{"formula": "(100)-oriented Ag2HgSiTe2Se2 surface", "sg": "C2, no. 5", "xc": "r2SCAN meta-GGA", "remark": "may be polar", "γ_surf [J m⁻²]": 0.6}
{"formula": "CaFe4O6", "sg": "Cmcm", "xc": "r2SCAN+rVV10", "elastic shear modulus [GPa]": 77, "Young's modulus (Y) [GPa]": 204}
{"formula": "anti-PbCl2-type rubidium sulfide", "xc": "r2SCAN+rVV10", "calculated density [g/cm^3]": 3.30, "decomposition energy ΔE_d (compound minus competing phases) [meV per atom]": -424, "cohesive energy [eV atom⁻¹]": 2.81, "experimental value": "Rb2S (Fm-3m): density = 2.912 g/cm³ (given as specific gravity), cohesive energy = 2.75 eV per atom (heats of formation)"}
{"formula": "rhombohedral LaGaO3", "sg": "R-3c", "xc": "Boltzmann equation in r2SCAN", "Wigner coherence term as a fraction of the total lattice thermal conductivity at room temperature (r2SCAN, Boltzmann transport) [%]": 15.49, "r2SCAN Boltzmann-transport lattice thermal conductivity anisotropy (highest/lowest direction) at room temperature": 1.32, "smallest principal value of the lattice thermal conductivity tensor at room temperature from the Boltzmann transport equation with r²SCAN [W/(m K)]": 3.11, "average phonon linewidth-to-frequency ratio at room temperature from the Boltzmann transport equation with r2SCAN [%]": 3.75, "κ_l,avg (300 K, phonon BTE, r2SCAN) [W/(m K)]": 3.44, "direction-averaged κ_L (r2SCAN, 300 K, 20 nm grains) [W/(m K)]": 2.63}
{"formula": "Ni3Pd4", "sg": "C2/m", "case": "(31-1) surface", "xc": "r2SCAN meta-GGA", "vacuum work function [eV]": 4.8}
{"formula": "CrRuP", "sg": "Pnma", "xc": "HSE06 hybrid DFT", "theoretical E_gap [eV]": 0.3}
{"formula": "O3-NaTiO2", "xc": "r2SCAN, from the optical spectrum", "Drude plasma energy ħω_p [eV]": 2.38}
{"formula": "LiAg2Ge", "sg": "Fm-3m", "xc": "r2SCAN, with independent particles", "thin-film extinction coefficient (k) at λ = 248 nm": 2.28, "real part of the film's complex refractive index at 248 nm": 1.38}
{"formula": "(100)-oriented Cd2GeSiP4 surface", "sg": "I-4, no. 82", "xc": "r2SCAN meta-GGA", "γ_surf [J m⁻²]": 0.9}
{"formula": "Sr3CaS4", "sg": "Cmmm, no. 65", "xc": "r2SCAN meta-GGA", "magnetization M [μB per atom]": 0.0}
{"formula": "TlPbCuAs2S5", "sg": "P-1, no. 2", "xc": "HSE06 hybrid DFT", "theoretical min. direct gap [eV]": 2.35, "calculated density [g/cm^3]": 5.20, "decomposition energy ΔE_d (compound minus competing phases) [meV per atom]": 8, "experimental value": "density = 5.71 g/cm³ (wallisite, calculated from X-ray cell)"}
{"formula": "Mg3ZnO4", "sg": "I4/mmm, no. 139", "xc": "PBE0", "PBE0 band gap [eV]": 5.15}
{"formula": "germanium telluride", "sg": "Pnma, no. 62", "xc": "r2SCAN+D4", "calculated density [g/cm^3]": 5.79, "decomposition energy ΔE_d (compound minus competing phases) [meV per atom]": 47, "experimental value": "GeTe (rhombohedral, R3m): density = 6.19 g/cm³"}
{"formula": "Lu2ZnN", "sg": "Cmcm, no. 63", "xc": "r2SCAN meta-GGA", "average volume per atom [Å³ per atom]": 17}
{"formula": "BaAu2S2", "sg": "I4_1/amd, no. 141", "xc": "HSE06 hybrid DFT", "theoretical min. direct gap [eV]": 2.59, "calculated density [g/cm^3]": 7.20, "decomposition energy ΔE_d (compound minus competing phases) [meV per atom]": -56, "experimental value": "optical gap = 2.49 eV (at an unstated temperature)"}
{"formula": "Zr4ON", "sg": "P-3m1, no. 164", "xc": "r2SCAN meta-GGA", "magnetization M [μB per atom]": 0.0}
{"formula": "α-Bi2O2(SeO3)", "sg": "Aem2", "xc": "r2SCAN with spin-orbit coupling", "overall proportion of CBM spin polarization along one axis from r2SCAN [%]": 63, "valley splitting Δ_v of the valence band edge at the r²SCAN level [meV]": 0.000}
{"formula": "GaGeO3", "sg": "P-31m", "xc": "MPB, on r2SCAN with the gap of HSE06", "minimum center-to-center spacing of two waveguides at a wavelength of 532 nm [nm]": 1063}
{"formula": "Si2Se", "sg": "Cmce", "case": "temperature: 300, grain: 20", "xc": "Boltzmann equation in r2SCAN", "remark": "without scattering by electrons", "κ_l,avg (300 K, phonon BTE, r2SCAN) [W/(m K)]": 11.03, "smallest principal value of the lattice thermal conductivity tensor at room temperature from the Boltzmann transport equation with r²SCAN [W/(m K)]": 7.82, "r2SCAN Boltzmann-transport lattice thermal conductivity anisotropy (highest/lowest direction) at room temperature": 2.19, "direction-averaged κ_L (r2SCAN, 300 K, 20 nm grains) [W/(m K)]": 3.95}
{"formula": "(105)-oriented Cu2CdO4 surface", "sg": "I4_1/amd, no. 141", "xc": "r2SCAN+U", "remark": "may be polar", "γ_surf [J m⁻²]": 0.9}
{"formula": "Sc3SbTe2", "sg": "Immm", "xc": "r2SCAN+rVV10, from the optical spectrum", "Drude plasma energy ħω_p [eV]": 4.25}
{"formula": "Ba3Cu3Si2", "sg": "Cmcm", "xc": "rev-vdW-DF2", "magnetization M [μB per atom]": 0.0}
{"formula": "LiRuO2", "sg": "Pnnm", "xc": "r2SCAN meta-GGA", "E_f [eV atom⁻¹]": -1.4}
{"formula": "tetradymite-type Sb2Te2Se", "xc": "vdW-DF-cx", "E_f [eV atom⁻¹]": -0.2}
{"formula": "warwickite MgScO(BO3)", "case": "gap: G0W0, wavelength: 589, thickness: 500", "xc": "r2SCAN meta-GGA", "theoretical E_P at the smallest direct gap [eV]": 0.09}
{"formula": "BaPd2Al5", "sg": "Immm, no. 71", "xc": "Meep, on r2SCAN", "dense-line contrast of the mask [%]": 94.0, "two-pitch best-focus delta of the mask [nm]": 13.0}
{"formula": "(001)-oriented PtTeI2 surface", "sg": "P2_1/m, no. 11", "xc": "r2SCAN+rVV10", "γ_surf [J m⁻²]": 0.2}
{"formula": "Ba122", "sg": "I4/mmm, no. 139", "xc": "r2SCAN meta-GGA", "E_f [eV atom⁻¹]": -0.7}
{"formula": "Tl2Ag2HfTe4", "sg": "C222, no. 21", "xc": "Boltzmann equation in r2SCAN", "mean fractional phonon linewidth ⟨Γ/ω⟩ at room temperature from r²SCAN [%]": 27.8}
{"formula": "Ti3Co2Zn3", "sg": "R-3m, no. 166", "xc": "r2SCAN meta-GGA", "calculated density [g/cm^3]": 6.79, "decomposition energy ΔE_d (compound minus competing phases) [meV per atom]": 92, "cohesive energy [eV atom⁻¹]": 3.73, "N(E_F) [per eV per atom]": 0.46}
{"formula": "PdSeO4", "sg": "C2/c", "case": "(110) surface", "xc": "r2SCAN+rVV10", "VBM depth below vacuum [eV]": 7.0}
{"formula": "Dy3CrO6", "sg": "R-3", "xc": "r2SCAN+U", "MFP above which phonons contribute half of κ_L at room temperature from the Boltzmann transport equation with r²SCAN+U [nm]": 165.8, "Γ_4ph/Γ_total of heat-carrying phonons at room temperature (r2SCAN+U, BTE) [%]": 2.0, "normalised phonon thermal conductivity κ_ph/κ_ph,bulk at grain size d = 50 nm and T = 300 K (r2SCAN+U) [%]": 32.7}